PbSn4S5 (space group I4/mmm), uniaxial strain ∥ [110]: +2% by LDA → volume 24 Å³/atom
MgCdZn2O4 (space group I4/mmm) by PBE+D3 → electron effective mass 0.18 m_e
tellurium dibromide (space group P42/mnm), at 1 GPa by LDA → hole mass (harmonic mean over directions) 0.437 m_e
Sc2OSeTe (space group Cm) by MACE-MPA-0 (machine-learned potential) (remark: doubtful: the cells may differ in a second way, such as a distortion that only some of them made, so their differences needn't come from the stated change) → elastic Debye temperature 306.5 K
paraelectric lithium niobate, at 9 GPa by PBE → calculated band gap 2.6 eV [measured: LiNbO3 (trigonal, R3c) at ambient pressure: band gap = 4.0 eV]
ordered Mg0.5Zn0.5Se (space group P63mc) by PBE → volume 25 Å³/atom
ZrWO2 (space group P-6) by WC (remark: doubtful: it includes the strain energy of another functional's geometry) → formation energy -1.5 eV/atom
zinc oxide (space group F-43m) by PBEsol → bulk modulus 145 GPa [measured: ZnO (wurtzite, P63mc): bulk modulus = 143 GPa]
HfTa3Si4 (space group Pmm2) by PBE → formation energy -0.3 eV/atom
Ba3AsPO8 (space group R3m), uniaxial strain ∥ [0001]: +1.5% by PBE → electron effective mass 0.51 m_e
Mo3ReS8 (space group P-6m2), uniaxial strain ∥ [11-20]: +1% by PBE+D3(BJ) → lattice constant c 23.92 Å, density 5.873 g/cm³, mean distance to the nearest neighbour 2.395 Å, shortest distance from S to its first shell of neighbours 2.391 Å, longest distance from S to its first shell of neighbours 2.405 Å, mean transverse strain -0.173 %
Ag2TlVF7 (space group Imma) by PBE+U → volume 17 Å³/atom
palladium disulfide (space group Pbca), ε_biax = -0.8% in the (010) plane by PBE+D3(BJ) → calculated band gap 0.0 eV [measured: unstrained PdS2 (Pbca): band gap = 0.8 eV (powder, upper end of quoted experimental range 0.7-0.8 eV)]
Hf8N5 (space group P-4m2) by r2SCAN → lattice constant a 4.485 Å, lattice constant c 9.139 Å, density 13.53 g/cm³, mean distance to the nearest neighbour 2.207 Å, shortest distance from Hf to its first shell of neighbours 2.148 Å, longest distance from Hf to its first shell of neighbours 2.342 Å
WMo2N3 (space group P-6m2) by PET-OMat-S (machine-learned potential) → volume 10 Å³/atom
LiAgH2 (space group R-3m) by HSE06@PBE → calculated smallest direct gap 1.043 eV
La2O3 (space group P-3m1), +2.4% biaxial strain in the (10-10) plane, other dimensions held by PET-MAD-S 1.6 (machine-learned potential) (remark: without LO-TO splitting) → highest zone-center phonon 413 cm-1 [measured: unstrained La2O3 (P-3m1): highest zone-centre phonon = 408 cm⁻¹ (single crystal, Raman spectroscopy)]
CsPbI2Br perovskite (space group P4/mmm) by RPBE (remark: doubtful: it includes the strain energy of another functional's geometry) → formation energy -1.2 eV/atom
Ru3Ni (space group Pmmm), at 2.5 GPa by PBEsol → lattice constant a 2.635 Å, lattice constant b 3.696 Å, lattice constant c 5.169 Å, density 11.94 g/cm³, mean distance to the nearest neighbour 2.545 Å, shortest distance from Ru to its first shell of neighbours 2.505 Å
Co2RuNi (space group Cmmm) by MACE-MPA-0 (machine-learned potential) → bulk modulus 222 GPa
PtSn3S5Se3 (space group Pm) by MACE-MPA-0+D3(BJ) (machine-learned potential) → volume 22 Å³/atom
V2SiN2S2 (space group P-6m2), ε_biax = -2.4% in the (0001) plane by PBE → strain normal to the (0001) plane 0.928 %
ZrNiSi2 (space group Pmn21), +3% uniaxial strain along [001] by PBE → longest distance from Ni to its first shell of neighbours 2.831 Å, mean transverse strain -0.864 %
SnPbSi6 (space group R3m), using the SnGeSi6 cell parameters by GFN1-xTB (tight binding) → lowest optical phonon at the zone centre (negative if imaginary) -33.12 cm⁻¹